DFT results

Q: What does LDA give for the TiSiC2(11-20) surface (P3m1, #156) (t_film = 9.7 Å)?
A: The calculated electronic band gap is 0.91 eV.

Q: What does HSE06@PBE give for YTlBr4 (yttrium thallium bromide) (Cmmm, #65)?
A: The calculated E_g (direct) is 3.932 eV.

Task: estimate the MACE-MPA-0+D3(BJ) (machine-learned potential) result for the neutral Mg self-interstitial in MgZn2O3 (magnesium zinc oxide) (P3m1, #156) (24-atom supercell under +0.75% (0001) biaxial strain ({111} of the parent cubic lattice), pure-element chemical potentials).
Answer: formation energy 1.10 eV

Task: estimate the PBE result for the (010) facet of Ta-Nb-Ga compound TaNbGa6 (C2/m, #12) (t_film = 7.7 Å).
Answer: work function Φ 4.26 eV

Task: estimate the PET-MAD-S 1.6 (machine-learned potential) result for Ge2Si3C3Sn2 (P3m1, #156).
Answer: arithmetic mean of the Voigt and Reuss shear moduli 64.92 GPa, polycrystalline Young's modulus (Hill) 163.8 GPa, C11 201.6 GPa, C12 68.20 GPa, C13 60.11 GPa and C33 253.4 GPa

Task: estimate the rev-vdW-DF2 result for SnGe2SeTe2 (P3m1, #156).
Answer: cell length a 4.216 angstrom and cell parameter along the c axis 10.75 angstrom

Q: What does PBEsol give for a neutral In vacancy (4-fold site) in InGaO3 (indium gallium oxide) (Cm, #8) (cell size N_atoms = 30)?
A: The calculated largest eigenvalue gap in the neighborhood of the Fermi level is 1.091 eV and the calculated E_gap (HOMO-LUMO) is 0.071 eV.
Measurements on undoped InGaO3 (β-Ga2O3 type, C2/m) find a band gap of 3.3 eV (approximate).

Task: estimate the r2SCAN+D3(BJ) result for NaH4N3C3O4 (P-1, #2).
Answer: calculated electronic band gap 5.09 eV
In experiments on NaH4N3C3O4 (P-1), the optical gap is 5.06 eV (powder, UV/Vis absorption edge).